1. ScAsO$_{4}$ [I4$_{1}$/a, tetragonal]: DFT (r2SCAN) CBM effective mass 0.84 mₑ
2. anatase-type ZrO$_{2}$ [I4$_{1}$/amd, tetragonal], +1% axial strain in the [001] direction: rigid-ion Morse (force field) cell volume per atom 14.3 A^3/atom; vs expt.: unstrained ZrO2 (P21/c): volume 11.74 Å³/atom (diffraction)
3. AlPO$_{4}$ [I$\bar{4}$, tetragonal]: DFT-PBEsol cell volume per atom 15.8 A^3/atom; vs expt.: AlPO4 (P3121): volume 12.86 Å³/atom (diffraction)
4. rock-salt YSb [Fm$\bar{3}$m, cubic]: DFT-PBEsol cell volume per atom 28.6 A^3/atom; vs expt.: volume 29.28 Å³/atom (diffraction)
5. Zn$_{4}$GeSiO$_{8}$ [I$\bar{4}$, tetragonal], -0.75% axial strain in the [001] direction: HSE06@PBE computed minimum direct band gap 4.362 eV
6. Sn3Si3C4Ge2 [P3m1], -1.5% uniaxial strain along [1-100]: rev-vdW-DF2 cell volume per atom 16.6 A^3/atom
7. Hf$_{2}$Zr$_{5}$CN$_{6}$ [Cm, monoclinic]: PET-OMat-S (machine-learned potential) incompressibility 236 GPa
8. Ti$_{2}$SnGeO$_{8}$ [Cmm2, orthorhombic]: hybrid DFT (HSE06) computed minimum direct band gap 3.299 eV
9. Hf$_{2}$CoNiSi$_{2}$ [R3m, rhombohedral]: DFT-PBEsol unit-cell parameter a 4.053 Å, c-axis lattice parameter 19.80 Å, ρ 9.386 g cm⁻³, average distance from each atom to its closest neighbor 2.468 Å, shortest bond length from Ni to its first coordination sphere 2.476 Å, largest Ni–ligand distance in the first coordination shell 2.500 Å
10. Ge$_{2}$Y$_{2}$Te$_{5}$ [P$\bar{3}$m1, trigonal], -1.5% (0001) biaxial strain: rev-vdW-DF2 computed minimum direct band gap 0.964 eV
11. AlAg [R$\bar{3}$m, rhombohedral], constrained to the AlCu lattice: DFT-PBE average distance from each atom to its closest neighbor 2.610 Å, mean bond length between the Ag site and its 12 nearest neighbours 2.696 Å
12. Ta$_{2}$Mo$_{2}$O$_{11}$ [R$\bar{3}$m, rhombohedral]: PBE+D3(BJ) unit-cell parameter a 5.672 Å, c-axis lattice parameter 25.36 Å, ρ 5.145 g cm⁻³, average distance from each atom to its closest neighbor 1.812 Å, shortest bond length from O to its first coordination sphere 1.709 Å, largest O–ligand distance in the first coordination shell 1.917 Å; vs expt.: a = 5.625, c = 25.151 Å (296 K, powder X-ray diffraction)
13. HfTaNbN$_{3}$ [P2$_{1}$/m, monoclinic], ε = -2.4% along [100], all other strain components zero: DFT-PBEsol DOS within ~0.4 eV of E$_{F}$ 0.302 states/eV per atom, strain energy per atom 9.926 meV/atom, longitudinal stress in uniaxial tension (+) or compression (−) -12.28 GPa
14. SnGeSi$_{14}$ [P$\bar{4}$2m, tetragonal], +1.5% axial strain in the [001] direction: DFT (r2SCAN) mean ε$_{trans}$ -0.402 %
15. WMoN$_{2}$ [P3m1, trigonal]: SCAN (remark: doubtful: it includes the strain energy of another functional's geometry) energy relative to the P$\bar{6}$m2 ordering with 12% unlike pairs -1.506 meV/atom
16. Li$_{2}$AgCl$_{3}$ [C2/m, monoclinic]: HSE06@PBE computed minimum direct band gap 4.780 eV